- zincblende GaP (space group F-43m, cubic), -0.5% biaxial strain in the (001) plane: DFT (LDA) calculated band gap 1.38 eV [experimental value: unstrained GaP (F-43m): band gap = 2.26 eV (approximate)]
- O3-NaCoO2 (space group R-3m, rhombohedral): DFT-PBE volume 9.7 Å³ per atom
- Ti2Ga (space group P63/mmc): DFT (LDA) volume 15.0 Å³ per atom [experimental value: volume = 16.15 Å³/atom (diffraction)]
- 1T-LiTiS2, +0.8% biaxial strain in the (11-20) plane: PET-MAD-S 1.6 (machine-learned potential) energy relative to the unstrained cell 0.919 meV/atom, mean in-plane stress, positive in tension 1.161 GPa